{"compound": "stishovite (SiO2)", "space_group": "P42/mnm", "method": "PBEsol+D3(BJ)", "average volume per atom [Å3/atom]": 8, "measured": "volume 7.77 Å³/atom (diffraction)"}
{"compound": "GaAlAsBi", "space_group": "No. 25", "system": "uniaxial strain ∥ [001]: +2%", "method": "WC", "calculated band-gap energy [eV]": 0.0}
{"compound": "HfWO5", "space_group": "No. 107", "method": "LDA", "remark": "doubtful: it includes the strain energy of another functional's geometry", "enthalpy of formation [eV/atom]": -2.9}
{"compound": "Sn2Ge5C", "space_group": "No. 156", "method": "PET-OMat-S (machine-learned potential)", "lowest ω_opt(Γ) (< 0 if imaginary) [cm^-1]": 37.64}